Simulation summary

Q: What does LDA give for NaSrP (P-62m, hexagonal)?
A: The calculated smallest direct gap is 1.185 eV.

Q: What does LDA give for LiAlGeO4 (I-4, tetragonal)?
A: The calculated smallest direct gap is 4.316 eV.

Task: estimate the HSE06 result for zinc-blende AlP (F-43m) (at 1.5 GPa).
Answer: calculated smallest direct gap 4.369 eV
In the lab, AlP (zincblende, F-43m) at ambient pressure shows a smallest direct gap of 3.62 eV (300 K, excitonic gap, photoluminescence).

Q: What does HSE06 give for YAuO2 (P6_3/mmc, hexagonal) (with the lattice vectors of YAgO2)?
A: The calculated smallest direct gap is 3.381 eV.

Q: What does GW (G₀W₀@PBE) give for α-MgH2 (P42/mnm)?
A: The calculated smallest direct gap is 6.650 eV.

Task: estimate the PBE+rVV10L result for wurtzite GaN (uniaxial strain ∥ [0001]: -3%, transverse dimensions constant).
Answer: calculated smallest direct gap 1.892 eV
In experiments on unstrained GaN (2H, P63mc), the band gap is 3.39 eV (direct).

Task: estimate the PBEsol result for rutile SnO2 (P42/mnm) (+1% uniaxial strain along [001], other dimensions held).
Answer: calculated smallest direct gap 0.740 eV
Experiment gives SnO2 (P42/mnm) a band gap of 3.7 eV (n-type).

Task: estimate the PBEsol result for LiInSi (F-43m, cubic) (remark: doubtful: the gap is so narrow that the bands may be crossed or inverted).
Answer: calculated smallest direct gap 0.611 eV

Task: estimate the PBE0 result for Sc2InN3 (I4/mmm, tetragonal) ((001) in-plane biaxial strain of -0.75%).
Answer: calculated smallest direct gap 2.311 eV

Task: estimate the GFN1-xTB (tight binding) result for hexagonal diamond Si (P6_3/mmc, hexagonal) ((10-10) in-plane biaxial strain of -1.5%).
Answer: calculated smallest direct gap 0.666 eV
In the lab, unstrained Si (diamond, Fd-3m) shows a smallest direct gap of 3.3 eV (300 K).

Q: What does PBE give for Ag2PtCl6 (Fm-3m, cubic) (with the lattice vectors of K2PtCl6)?
A: The calculated smallest direct gap is 1.655 eV.

Task: estimate the mBJ result for InBN2 (P-4m2, tetragonal) ((110) biaxial strain, ε∥ = +1%, ε⊥ = 0).
Answer: calculated smallest direct gap 1.529 eV

Q: What does PBE give for rock salt KF (at a pressure of 5 GPa)?
A: The calculated smallest direct gap is 6.620 eV.
Measurements on KF (rocksalt, Fm-3m) at ambient pressure find a band gap of 10.7 eV.

Task: estimate the GW (G₀W₀@PBEsol) result for rock-salt NaF (Fm-3m) (-3% uniaxial strain along [110], other dimensions held).
Answer: calculated smallest direct gap 10.78 eV
Experimentally, unstrained NaF (Fm-3m) has a band gap of 11.5 eV (approximate).

Task: estimate the PBE0 result for LiZnPS4 (I-4).
Answer: calculated smallest direct gap 5.021 eV

Q: What does r²SCAN give for alpha-CsCl (Pm-3m) (at 6 GPa)?
A: The calculated smallest direct gap is 5.605 eV.
Experimentally, CsCl (Pm-3m) at ambient pressure has a band gap of 8.3 eV.

Q: What does GW (G₀W₀@PBE) give for cubic ZnS (at a pressure of 7.5 GPa)?
A: The calculated smallest direct gap is 3.770 eV.
Experiment gives ZnS (β, F-43m) at ambient pressure a band gap of 3.6 eV (0 K).

Task: estimate the GW (G₀W₀@PBE) result for NaCl-type RbI.
Answer: calculated smallest direct gap 6.201 eV
Experimentally, RbI (Fm-3m) has a band gap of 6.1 eV (rocksalt).

Task: estimate the PBE0@PBE result for AlBNP (R3m, rhombohedral) (under +4.5% shear between [1-100] and [0001]).
Answer: calculated smallest direct gap 3.168 eV

Q: What does HSE06@PBE give for SrHgO2 (R-3m, rhombohedral) (with the lattice vectors of BaHgO2)?
A: The calculated smallest direct gap is 4.302 eV.

Q: What does GLLB-SC give for CaCN2 (R-3m, rhombohedral)?
A: The calculated smallest direct gap is 7.366 eV.

Task: estimate the PBE0@PBE result for antifluorite Na2Se (Fm-3m) (+1% biaxial strain in the (111) plane, other dimensions held).
Answer: calculated smallest direct gap 3.568 eV

Task: estimate the GW (G₀W₀@PBE) result for zinc blende ZnO.
Answer: calculated smallest direct gap 1.909 eV
When it is measured, the band gap is 3.27 eV (zinc blende).

Task: estimate the PW91 result for BN (Fmm2, orthorhombic).
Answer: calculated smallest direct gap 4.503 eV
Measurements on BN (hexagonal (layered), P63/mmc) find a smallest direct gap of 6.42 eV (film, 300 K, photocurrent excitation spectroscopy).